Computed values

formula & space group & system & functional & result & expt. \\
\hline
thallium rhodium fluoride (Tl2RhF6) & Fm-3m, cubic & -3% uniaxial strain along [110] & r2SCAN & largest single-site spin moment (m_max) 0.615 μB; strain energy -7.905 meV per atom; uniaxial tensile stress (negative in compression) -0.363 GPa & - \\
alpha-Sr2VO4 & I4/mmm, tetragonal & -1.5% biaxial strain in the (001) plane & r2SCAN & average volume per atom 12.9 Å3/atom & unstrained Sr2VO4 (I4/mmm): volume 13.22 Å³/atom (diffraction) \\
palladium sulfide (Pd3S) & Cmcm, orthorhombic & -1.5% uniaxial strain along [100] & PBEsol & average volume per atom 15.2 Å3/atom & - \\
rock salt HgSe & Fm-3m, cubic & at 6 GPa & r2SCAN & DOS near E_F (about ±0.2 eV) 0.462 states/eV per atom; average Fermi velocity 6.793 10⁵ m/s & - \\